Simulation summary

At the evGW@r2SCAN level, the H_i⁰ defect in HgScCsF6 (No. 149) (supercell of 27 atoms) (remark: doubtful) shows a calculated widest band gap in the vicinity of the Fermi level of 4.425 eV.

According to HSE06, the (10-10) surface of Ti6GeSi2 (P-62m) (17.8 Å film) (remark: doubtful: it includes the strain energy of another functional's geometry) has a specific surface energy of 2.6 J/m^2.

At the HISS level, the Ga_W defect in MoW2NbS8 (No. 44) (site fraction 1/4) shows an electronic DOS in a window of about ±0.4 eV centered on the Fermi energy of 0.274 states/eV per atom.

At the r2SCAN level, the Li_V defect in V (No. 229) (site fraction 1/32) shows a ΔE_sub of 1.8 eV.

At the HSE06 level, BiLaO4 (No. 15) shows a median photon energy hν for optical transitions of 9.210 eV.

According to r2SCAN, the (0001) surface plane of Fe3As (No. 194) (8.4 Å thick layer) has an electronic DOS in a window of about ±0.2 eV centered on the Fermi energy of 0.705 states/eV per atom, an electron spin polarization in an energy window around EF of -34.34 % and a largest on-site spin moment of 2.968 Bohr magnetons.

In the lab, SnRuCe (C2/m) shows a = 11.565, b = 4.753, c = 10.23 Å (monoclinic, doubled CeCoAl-type superstructure, single crystal, 297 K, single-crystal X-ray diffraction, on the paper's own axes). At the r2SCAN level, SnRuCe (No. 12) shows a lattice parameter a of 11.83 Å, a lattice parameter b of 4.826 Å, a lattice constant c of 5.002 Å, a density of 8.707 g/cm3, an average distance from each atom to its closest neighbor of 2.412 Å and an interaxial angle β in the conventional cell of 106.0 deg.

At the HSE06 level, the V_Co⁰ defect (9-fold site) in GaCo3Hf3 (No. 63) (42-atom simulation cell, with respect to the elemental phases) (remark: doubtful: it includes the strain energy of another functional's geometry) shows a defect formation energy of 1.5 eV.

According to BEEF-vdW, the (001) surface plane of FeMgF4 (No. 15) (3.6 Å thick layer) has an ionization potential of 5.8 eV.

According to rev-vdW-DF2, Pb2Rh (No. 140) has an electronic DOS in a window of about ±0.4 eV centered on the Fermi energy of 0.586 states/eV per atom.

According to r2SCAN, the (100) surface plane of ZnCuMg4 (No. 97) (13.1 Å thick layer) has an electron work function of 3.5 eV.

At the HSEsol level, the (11-20) surface plane of ZrGe2O6 (No. 162) (9.8 Å thick layer) shows a calculated Eg of 5.4 eV.